Q: What does r2SCAN give for Mn5Fe in Cmmm?
A: The lattice parameter c is 3.910 Å and the mean nearest-neighbour (NN) spacing is 2.709 Å.

Task: estimate the MACE-MPA-0 (machine-learned potential) result for Ag2ZnSnS2Te2 in Ama2.
Answer: modulus of rigidity (Hill average) 7.71 GPa, Young's modulus (Voigt–Reuss–Hill average) 21.60 GPa, largest normal-mode wavenumber at the simulation cell's Brillouin-zone center 243.0 cm-1, configurational energy (Fmm2 ordering taken as zero) 55.11 meV/atom, isotropic Poisson ratio (VRH) 0.401 and longitudinal wave velocity of the polycrystalline aggregate 2.976 km s⁻¹

Task: estimate the PBEsol result for RuAl3 in P63/mmc.
Answer: spectral reflectance at 589 nm 35.92 %, refractive index at 589 nm 3.317, extinction coefficient at 589 nm 1.438, refractive index at 193 nm 1.493 and extinction coefficient at 193 nm 3.186

Q: What does PBEsol give for FeB-type MnB in Pnma?
A: The near-Fermi-level density of states (DOS, window half-width ≈ 0.2 eV) is 0.599 states/eV per atom, the spin polarisation near the Fermi level is 31.77 % and the largest local magnetic moment (spin contribution) is 1.823 μ_B.

Q: What does PET-MAD-S 1.6 (machine-learned potential) give for MgCdSTe in R3m?
A: The bulk elastic modulus is 45 GPa.

Q: What does HSEsol give for CH3Br in Cmc21 (remark: doubtful)?
A: The harmonic mean of the directional hole effective masses is 2.709 m_0.

Task: estimate the MS-B86bl result for Zr4SnC2Sb in P-6m2 (external pressure of 3 GPa).
Answer: near-Fermi-level density of states (DOS, window half-width ≈ 0.2 eV) 0.450 states/eV per atom

Task: estimate the v2-sregTM result for Na2ScBiSe2S2 in P2/m (+1.5% biaxial strain in the (001) plane) (remark: doubtful).
Answer: electron effective mass m* 0.85 m_0

Q: What does vdW-DF3-opt2 give for V3B2 in P4/mbm ((001) plane strained biaxially by -1.6%)?
A: The volume per atom is 9.5 A^3/atom.
In experiments on unstrained V3B2 (P4/mbm), the volume is 10.02 Å³/atom (diffraction).

Q: What does PBEsol give for Mg4Co8Al3Si in Pm-3m?
A: The longitudinal wave velocity of the polycrystalline aggregate is 7.025 km s⁻¹, the polycrystalline transverse sound velocity is 4.158 km s⁻¹ and the Debye characteristic temperature from elastic data is 601.6 K.

Q: What does GW (G0W0@HSE06) give for SrCu2SiS4 in I-42m?
A: The computed energy gap is 2.73 eV.
When SrCu2SiS4 (trigonal) is measured, the band gap is 3.4 eV.

Task: estimate the HSEsol result for NS2 in P42nm.
Answer: computed energy gap 2.10 eV

Task: estimate the PBEsol result for KRb5Ag2Br4 in C2/m (-1.5% uniaxial deformation along [100]).
Answer: electron effective mass m* 0.67 m_0

Task: estimate the r2SCAN result for NiAu in R-3m (remark: doubtful).
Answer: volume per atom 14.3 A^3/atom

Q: What does HSE06 give for Co4AgRu5 in P4/mmm (+2% uniaxial deformation along [100]) (remark: doubtful)?
A: The magnetic moment per atom is 1.72 μ_B/atom.

Task: estimate the PBEsol result for LiAgSc2Se4 in I-4.
Answer: volume per atom 26.1 A^3/atom

Q: What does HSE06 give for Hf5Sb4 in I4/m?
A: The near-Fermi-level density of states (DOS, window half-width ≈ 0.2 eV) is 0.681 states/eV per atom.

Task: estimate the PBEsol result for TaNi4Al5 in P4/mmm ((001) plane strained biaxially by +1.5%).
Answer: near-Fermi-level density of states (DOS, window half-width ≈ 0.2 eV) 0.407 states/eV per atom and average in-plane stress (σxx + σyy)/2 (tensile > 0) 3.027 GPa

Task: estimate the PBEsol result for Li2SrGeSe4 in I-42m (external pressure of 1 GPa).
Answer: harmonic mean of the directional hole effective masses 0.557 m_0 and median optical excitation energy 5.166 eV

Task: estimate the SevenNet-0 (machine-learned potential) result for La5As4Bi in I4/mmm (-1% uniaxial deformation along [110]).
Answer: volume per atom 30.9 A^3/atom

Q: What does PBEsol give for PbCdSe2 in P63mc (-1.5% uniaxial deformation along [11-20]) (remark: doubtful)?
A: The electron effective mass m* is 0.25 m_0.

Q: What does M08-HX give for GaBP2 in P3m1 (+1.6% biaxial strain in the (11-20) plane)?
A: The computed smallest valence-to-conduction band gap at the same k-point is 3.556 eV.

Task: estimate the SCAN+rVV10 result for Sn3S4Te2 in P3m1 (+2% biaxial strain in the (0001) plane, other dimensions held).
Answer: computed energy gap 0.00 eV

Task: estimate the PET-OMat-S (machine-learned potential) result for WSi2C3 in Cmc21.
Answer: E_f 0.20 eV/atom